crystal, space group, system, method, result, expt.
orthorhombic CoNi2Si6(110), Immm, 12.3 Å thick layer, MACE-MPA-0 (machine-learned potential), surface energy per unit area 1.27 J/m2, -
zinc-blende GaSb, F-43m, "(110) surface, 8.6 Å film", HSE, valence band maximum below the vacuum level 4.92 eV, ionisation energy = 4.91 eV ((110) face)
monoclinic ordered Ge0.25Si0.75O2, C2, "neutral V_{Si} (site 2 of 2), simulation box of 24 atoms", PBE+D3, total magnetization of the cell 4 μB; highest spin moment of any atom 0.914 μB, -
InAlO3, Cc, "(010) surface, 12.3 Å film", PBE+D3, valence band maximum below the vacuum level 6.45 eV, -